Calculated properties

compound	space group	case	method	remark	calculated least direct gap [eV]	expt.
monoclinic GeP	C2/m	on the r2SCAN+rVV10 structure	r2SCANh	-	1.41	band gap 0.9 eV
orthorhombic NbCsB₂O₆	#31	r2SCAN-optimized structure	B3LYP	-	5.41	-
trigonal cesium antimony iodide	#164	-	optB88-vdW	-	1.42	-
orthorhombic GaYBa₂Te₅	#36	-	HSEsol	-	1.03	band gap 1.08 eV (powder, diffuse reflectance)
KInSe2	C2/c	on the r2SCAN+rVV10 structure	B3LYP	-	2.81	KInSe2 (C2/c): band gap 2.71 eV (film, UV/visible spectroscopy)
KTP-type rubidium titanyl phosphate	-	-	HSE	-	4.92	optical gap 3.44 eV (along a, polarized transmission)
zinc gallate spinel	-	-	BLYP	-	2.40	-
CaCl2-type CaBr2	Pnnm	-	r2SCAN+D4	-	5.15	-
orthorhombic silver pyrovanadate	#61	r2SCAN-optimized structure	r2SCANh	-	2.48	-
tetragonal MnNa₂Ge₂Se₆	#140	geometry optimized at the r²SCAN+rVV10 level	LC-ωPBE	-	7.15	-
orthorhombic cobalt gallate	#74	after r2SCAN+U structural relaxation	HSE	-	2.62	-
Li2B4O7	I41cd	-	RPBE	it relaxed far from the starting structure	5.70	optical gap 7.3 eV (absorption edge)
tetragonal tungsten oxytetrachloride	#79	-	HSE06, corrected for spin-orbit coupling	-	3.09	-
CsSbS2	P21/c	-	SCAN	-	2.22	-
hemimorphite (Zn₄Si₂O₇(OH)₂·H₂O)	-	-	HSEsol	-	5.42	-
rhombohedral sodium lutetium sulfide	#166	-	GGA-PBE	-	3.25	-